Computed values

Q: What does SevenNet-l3i5 (machine-learned potential) give for Pb$_3$CdSSe$_3$ [#160]?
A: The formation enthalpy is -0.53 eV atom⁻¹.

Task: estimate the HSE result for Ga2AlNP2 [Imm2] (-3% biaxial strain in the (001) plane, other dimensions held).
Answer: calculated energy band gap 1.05 eV

Q: What does r²SCAN+SOC give for Cs2PtF4Cl2 [I4/mmm] (+2% uniaxial strain along [001])?
A: The strain energy E$_s$ is 0.486 meV atom⁻¹ and the applied uniaxial stress (σ > 0 for tension) is 0.327 GPa.

Q: What does r²SCAN+D3(BJ) give for SrAlInSnO$_6$ [#146]?
A: The static ε$_r$ is 9.0.

Q: What does TM give for BaCa4Te5 [C2/m] (-4.5% biaxial strain in the (001) plane)?
A: The calculated energy band gap is 1.09 eV.

Q: What does WC give for Ag$_2$MnPbTe$_4$ [#121]?
A: The net magnetic moment μ is 0.44 μB/atom.

Experiment gives unstrained Bi2Te2Se (R-3m) a highest zone-centre phonon of 157.7 cm⁻¹ (8 K, Raman scattering).
Task: estimate the PET-MAD-S 1.6+D3(BJ) (machine-learned potential) result for tetradymite-type Bi$_2$Te$_2$Se (applied [11$\bar{2}$0]–[1$\bar{1}$00] shear of +3.6%) (remark: without LO-TO splitting).
Answer: top zone-centre optical mode 151 cm-1

Q: What does rVV10 give for WSTe [C2/m] (remark: without LO-TO splitting)?
A: The top zone-centre optical mode is 334 cm-1.

Q: What does PET-MAD-S 1.6 (machine-learned potential) give for K2SnWO6 [Fm-3m]?
A: The bulk elastic modulus is 172 GPa.

Q: What does r²SCAN give for Ti$_3$Mo [#71]?
A: The EPC constant λ is 0.944 and the electronic mean free path at room temperature is 2.015 nm.

Task: estimate the MACE-MPA-0 (machine-learned potential) result for HfAg$_2$Au [#139] (in the unit cell of TiAg$_2$Au) (remark: without LO-TO splitting).
Answer: top zone-centre optical mode 174 cm-1

Q: What does GGA-PBEsol give for BeZn4S4Te [R3m]?
A: The min. optical phonon freq. at Γ (imag. as negative) is 36.17 cm-1.

Q: What does LDA give for ScAgPb [#216]?
A: The formation enthalpy is -0.37 eV atom⁻¹.

Task: estimate the HSE result for Mo$_2$Ni [#140] (remark: without LO-TO splitting).
Answer: top zone-centre optical mode 326 cm-1

Task: estimate the SevenNet-l3i5 (machine-learned potential) result for Zn$_2$PtAg [#123].
Answer: min. optical phonon freq. at Γ (imag. as negative) -27.96 cm-1

Task: estimate the HISS result for Sr$_2$Au$_3$Ge [#166].
Answer: calculated energy band gap 0.00 eV

Q: What does r²SCAN give for Ba$_{10}$CaLa [#139]?
A: The cell length a is 6.891 Å, the unit cell dimension c is 30.23 Å, the ρ is 3.591 g/cm^3, the average nearest-neighbor distance is 4.225 Å, the shortest La–X distance (X in the first shell) is 4.106 Å and the longest La–neighbour distance in the first coordination sphere is 4.106 Å.

Q: What does MS1 give for Ca$_3$SeC$_3$ [#65]?
A: The conduction-band effective mass is 0.43 m₀.

Task: estimate the LDA (VWN) result for Ti2WAl [P4/mmm].
Answer: calculated energy band gap 0.00 eV

In experiments on ScSi2 (P6/mmm), the volume is 14.97 Å³/atom (diffraction).
Task: estimate the r²SCAN result for ScSi$_2$ [#63].
Answer: volume per atom 16.8 Å3/atom

Q: What does SevenNet-0 (machine-learned potential) give for ZrPtNiCu [#47]?
A: The bulk elastic modulus is 152 GPa.

Task: estimate the revTPSS result for TiO [#187].
Answer: near-Fermi-level density of states (DOS, window half-width ≈ 0.2 eV) 0.033 states/eV per atom

When unstrained Fe2CoGe (F-43m) is measured, the saturation moment per atom is 1.25 μB (polycrystal, 5 K, SQUID magnetometry at 5 T).
Q: What does r²SCAN+rVV10 give for Fe$_2$CoGe [#123] (-0.5% isotropic strain within the (100) plane)?
A: The net magnetic moment μ is 1.80 μB/atom.

Q: What does BLYP give for Al5As4Sb [I-4] (remark: doubtful)?
A: The conduction-band effective mass is 0.34 m₀.

Task: estimate the GGA-PBEsol result for Pb$_2$AlNbO$_6$ [#225].
Answer: min. optical phonon freq. at Γ (imag. as negative) 18.34 cm-1

Q: What does PET-OMat-S (machine-learned potential) give for AlAsO$_4$ [#216] (remark: without LO-TO splitting)?
A: The top zone-centre optical mode is 1072 cm-1.

As measured, CePdSb (phase not stated) has an ordered moment of 0.9 μB (for Ce, low temperature).
Q: What does LDA give for CePdSb [#194]?
A: The near-Fermi-level density of states (DOS, window half-width ≈ 0.2 eV) is 3.822 states/eV per atom, the DOS spin polarization near E$_F$ is 83.46 % and the maximum local spin moment is 0.817 μB.

Q: What does PET-MAD-S 1.6 (machine-learned potential) give for Sr$_2$AlTaO$_6$ [#87]?
A: The bulk elastic modulus is 176 GPa.

Task: estimate the PET-OMAD-S (machine-learned potential) result for La$_2$Tl$_2$SSe$_3$ [#156].
Answer: min. optical phonon freq. at Γ (imag. as negative) 30.65 cm-1

Task: estimate the r²SCAN result for ZnAl$_2$O$_4$ spinel [#227] (-3% (110) biaxial strain, out-of-plane dimension fixed).
Answer: strain energy E$_s$ 28.73 meV atom⁻¹ and half-trace of the in-plane stress tensor (compression negative) -17.29 GPa

Task: estimate the GGA-PBEsol result for CsYTeSe [#160] (in the unit cell of CsAcTeSe).
Answer: calculated energy band gap 1.76 eV

Task: estimate the r²SCAN result for In2Al3P4Sb [R3m].
Answer: cell length a 4.089 Å, unit cell dimension c 50.26 Å, ρ 3.808 g/cm^3 and average nearest-neighbor distance 2.455 Å